Simulation summary

Calculations on Na2MgC2O6 (R-3, #148) with PBE0 yield an effective isotropic shear modulus μ of 38.6 GPa, an aggregate Young's modulus of 97.6 GPa, a Poisson's ratio of a randomly oriented polycrystal of 0.266, a c11 of 178 GPa, a c12 of 46.7 GPa and a c13 of 27.1 GPa.

Calculations on post-perovskite calcium iridate with optB88-vdW yield an effective isotropic shear modulus μ of 75.7 GPa, an aggregate Young's modulus of 197 GPa, a Poisson's ratio of a randomly oriented polycrystal of 0.305, a c11 of 376 GPa, a c12 of 99.9 GPa and a c13 of 76.7 GPa.

With PBE+D3, we obtain for zinc monoselenide an effective isotropic shear modulus μ of 27.5 GPa, an aggregate Young's modulus of 72.1 GPa, a Poisson's ratio of a randomly oriented polycrystal of 0.310, a c11 of 85.5 GPa, a c12 of 52.0 GPa and a c13 of 52.0 GPa. In the lab, ZnSe (F-43m) shows a shear modulus of 28.9 GPa (polycrystal, ultrasonic pulse-echo overlap), a Young's modulus of 70 GPa (polycrystal, CVD), a Poisson's ratio of 0.28 (polycrystal, CVD), a C11 of 80.96 GPa (cubic, single crystal, 298 K) and a C12 of 50.2 GPa (cubic, single crystal, 298 K).

Calculations on C15 V2Ta (Fd-3m, #227) with BLYP yield an effective isotropic shear modulus μ of 26.6 GPa, an aggregate Young's modulus of 76.2 GPa, a Poisson's ratio of a randomly oriented polycrystal of 0.431, a c11 of 226 GPa, a c12 of 162 GPa and a c13 of 162 GPa. Experimentally, it has a shear modulus of 47.8 GPa (10 K, resonant ultrasound spectroscopy) and a Poisson's ratio of 0.375 (300 K, resonant ultrasound spectroscopy). Experimentally, V2Ta (alloy, Im-3m) has a Young's modulus of 143.8 GPa (295 K, resonant ultrasound spectroscopy).

With HSEsol, we obtain for CuSe3Br (Pmna, #53) an effective isotropic shear modulus μ of 12.5 GPa, an aggregate Young's modulus of 31.6 GPa, a Poisson's ratio of a randomly oriented polycrystal of 0.264, a c11 of 75.6 GPa, a c12 of 12.7 GPa and a c13 of 21.5 GPa.

Calculations on rock-salt MgS (Fm-3m) with LDA yield an effective isotropic shear modulus μ of 58.4 GPa, an aggregate Young's modulus of 142 GPa, a Poisson's ratio of a randomly oriented polycrystal of 0.216, a c11 of 164 GPa, a c12 of 43.0 GPa and a c13 of 43.0 GPa.

With PBE, we obtain for γ-Ni31Si12 an effective isotropic shear modulus μ of 67.0 GPa, an aggregate Young's modulus of 181 GPa, a Poisson's ratio of a randomly oriented polycrystal of 0.349, a c11 of 301 GPa, a c12 of 164 GPa and a c13 of 144 GPa. Measurements on Ni31Si12 (P321) find a Young's modulus of 177 GPa (average in polycrystalline thin film).

With PBE+D3, we obtain for perovskite potassium trifluoronickelate an effective isotropic shear modulus μ of 40.7 GPa, an aggregate Young's modulus of 104 GPa, a Poisson's ratio of a randomly oriented polycrystal of 0.281, a c11 of 150 GPa, a c12 of 44.3 GPa and a c13 of 44.3 GPa. Experiment gives it a shear modulus of 45.6 GPa (cubic perovskite, 298 K, Hill average of measured single-crystal elastic constants, ultrasonic pulse) and a Poisson's ratio of 0.273 (perovskite, 298 K, Hill average of measured single-crystal constants, ultrasonic pulse).

With revPBE+D3, we obtain for α-niobium(IV) oxide an effective isotropic shear modulus μ of 80.7 GPa, an aggregate Young's modulus of 216 GPa, a Poisson's ratio of a randomly oriented polycrystal of 0.336, a c11 of 366 GPa, a c12 of 111 GPa and a c13 of 166 GPa. In the lab, NbO2 (I41/a) shows a shear modulus of 97.19 GPa (tetragonal, 296 K, Hill average from single-crystal constants, ultrasonic pulse), a Poisson's ratio of 0.319 (tetragonal, 296 K, Hill average from single-crystal constants, ultrasonic pulse), a C11 of 433 GPa (low-temperature phase (distorted rutile), at low temperature), a C12 of 93 GPa (single crystal, 293 K) and a C13 of 171 GPa (low-temperature phase (distorted rutile), single crystal, low temperature).

Calculations on rock-salt HfN (Fm-3m) with AM05 yield an effective isotropic shear modulus μ of 167 GPa, an aggregate Young's modulus of 421 GPa, a Poisson's ratio of a randomly oriented polycrystal of 0.261, a c11 of 648 GPa, a c12 of 116 GPa and a c13 of 116 GPa. Measurements on it find a shear modulus of 174 GPa (rock salt), a Young's modulus of 420 GPa (ceramic, 298 K, 5% porosity), a Poisson's ratio of 0.25 (cubic), a C11 of 679 GPa (295 K, neutron scattering) and a C12 of 119 GPa (295 K, neutron scattering).

Calculations on calcite-type manganous carbonate with revPBE yield an effective isotropic shear modulus μ of 36.6 GPa, an aggregate Young's modulus of 96.0 GPa, a Poisson's ratio of a randomly oriented polycrystal of 0.313, a c11 of 168 GPa, a c12 of 74.9 GPa and a c13 of 52.3 GPa. In experiments on it, the C11 is 224 GPa (Brillouin scattering), the C12 is 93 GPa (Brillouin scattering) and the C13 is 76 GPa (Brillouin scattering).

Calculations on Mn2BaP2 (I4/mmm, #139) with AM05 yield an effective isotropic shear modulus μ of 51.9 GPa, an aggregate Young's modulus of 131 GPa, a Poisson's ratio of a randomly oriented polycrystal of 0.263, a c11 of 156 GPa, a c12 of 69.8 GPa and a c13 of 67.0 GPa.